DFT results

When a neutral vacancy on the Zr sublattice in Sc4ZrAg3 in P4/mmm, tetragonal (32-site supercell, all Δμ = 0 relative to the elemental phases) is calculated with DFT (r2SCAN), the formation energy is 2.72 eV.

When a substitutional Ge impurity at the Ga site in HfCoNiGa in F-43m, cubic (1-in-8 replacement) is calculated with PET-OMat-S (machine-learned potential), the energy of substitution is 0.14 eV.

When a substitutional In impurity at the Pd site (site 1 of 5) in CrPd14Ag in P4/mmm, tetragonal (1-in-28 replacement) is calculated with DFT (r2SCAN), the a is 5.570 Å, the cell parameter along the c axis is 7.809 Å, the average distance from the dopant site to its 12 nearest neighbors is 2.782 Å and the change in cell volume per atom is 0.847 %.

We ran BLYP on Pd substituting for Al (site 1 of 2) in D022 VAl3 in I4/mmm (1 in 27) (remark: doubtful: it includes the strain energy of another functional's geometry) and found that its energy of substitution is 0.19 eV.

When a neutral S antisite on the Se site in Sc5Se4S in I4/m, tetragonal (calculated in a cell of 30 atoms) is calculated with DFT (LDA) (remark: doubtful: the average over energy may be far from the value at the Fermi level itself, and can even change the other way), the N(E) within ~0.4 eV of E_F is 0.539 states/eV per atom.

We ran DFT (r2SCAN) on a neutral O interstitial in CaRhNiSi2 in I-4m2 (25-atom cell, from the pure elements) and found that its formation energy is -1.87 eV.

When CuGa3As2Te2 in P-4m2, tetragonal is calculated with rVV10, the calculated band-gap energy is 0.00 eV.

We ran DFT-PBEsol on a substitutional Sb impurity at the Te site (site 2 of 4) in Cd3STe2 in P1, triclinic (1-in-8 replacement) and found that its calculated gap between the highest occupied and lowest unoccupied levels is 0.000 eV.

We ran EV93 on a substitutional As impurity at the N site in Ca2NiN2 in I4/mmm, tetragonal (1-in-12 replacement) and found that its total magnetization of the cell is 0.001 μ_B and its largest single-site spin moment (m_max) is 1.035 μ_B.

We ran DFT (r2SCAN) on a substitutional Al impurity at the Ga site in 3R-copper gallium oxide (doped with 14.3% aluminum) and found that its calculated width of the largest electronic gap close to E_F is 1.417 eV and its calculated gap between the highest occupied and lowest unoccupied levels is 1.417 eV. In the lab, undoped CuGaO2 (R-3m) shows a band gap of 2.55 eV (powder, optical absorption).

We ran DFT (r2SCAN) on a neutral Cu-on-Te antisite in Cu2ZnSiSe3Te in Cm (32-atom cell) and found that its avg. 1NN radial relaxation around the defect (+ outward, − inward) is -0.133 Å and its maximum host-atom displacement Δr_max is 0.394 Å.

We ran DFT (r2SCAN) on a substitutional Ga impurity at the Zn site in MgZnO2 in P4/nmm, tetragonal (1-in-8 replacement) and found that its a is 3.011 Å, its cell parameter along the c axis is 8.533 Å, its average distance from the dopant site to its 6 nearest neighbors is 2.052 Å and its change in cell volume per atom is 1.577 %.

We ran HISS on a (010)-oriented Ti3Pt2PdZn2Al surface in Amm2, orthorhombic (19.3 Å thin film) (remark: doubtful: it includes the strain energy of another functional's geometry) and found that its specific surface energy is 2.33 J m⁻².

We ran HSEsol on Zr8Ir3Rh3Co2 in Cm, monoclinic (remark: doubtful: it includes the strain energy of another functional's geometry) and found that its mixing energy relative to Zr4Rh3Co and Zr4Ir3Co in the Pm structure is -10.66 meV per atom.

We ran DFT (r2SCAN) on a (100)-oriented SrPt2ZnGe surface in I-4m2, tetragonal (6.5 Å thin film) (remark: doubtful) and found that its N(E) within ~0.2 eV of E_F is 0.418 states/eV per atom.

When a (11-20)-oriented film of MgSc2Au4In (approx. thickness: 12 Å, orientation: {110} (parent cubic basis), substitution: Sn for outermost In) is calculated with hybrid DFT (HSE06), the N(E) within ~0.2 eV of E_F is 0.398 states/eV per atom.

When a (0001)-oriented Mg3YCu3 surface in P63/m, hexagonal (8.7 Å thin film) is calculated with HISS, the N(E) within ~0.2 eV of E_F is 0.488 states/eV per atom.

We ran hybrid DFT (HSE06) on a (010)-oriented InAl2Sb3 surface in Cc, monoclinic (13.3 Å thin film) and found that its calculated band-gap energy is 1.28 eV.

When MoSiC2 in P-4m2, tetragonal is calculated with DFT (r2SCAN), the N(E) within ~0.4 eV of E_F is 0.647 states/eV per atom.

When a (100)-oriented CaMg2Zn9 surface in C2/m, monoclinic (4.2 Å thin film) is calculated with r2SCAN+D4 (remark: doubtful), the N(E) within ~0.2 eV of E_F is 0.451 states/eV per atom.

When antifluorite magnesium silicide is calculated with DFT (LDA), the calculated lowest direct band-gap energy E_dir is 1.797 eV. In the lab, it shows a smallest direct gap of 2.17 eV.

When a substitutional Ti impurity at the In site in Ni3In in P63/mmc, hexagonal (1-in-6 replacement) is calculated with PET-OMat-S (machine-learned potential), the energy of substitution is -1.44 eV.

We ran hybrid DFT (HSE06) on a (0001)-oriented Co2PtNi3 surface in R-3m, rhombohedral (6.2 Å thin film) (remark: doubtful) and found that its vacuum work function is 4.39 eV.

When a (10-11)-oriented Ti8Ta6Al surface in R-3, rhombohedral (11.8 Å thin film) is calculated with DFT (r2SCAN), the vacuum work function is 3.52 eV.